- Na2AlF6 (space group P-3m1, #164), at 15 GPa: LDA volume 8.9 Å³ per atom
- eta-TiNi3 (space group P63/mmc, #194): PET-OMat-S (machine-learned potential) volume 11.7 Å³ per atom [experimental value: volume = 11.67 Å³/atom (diffraction)]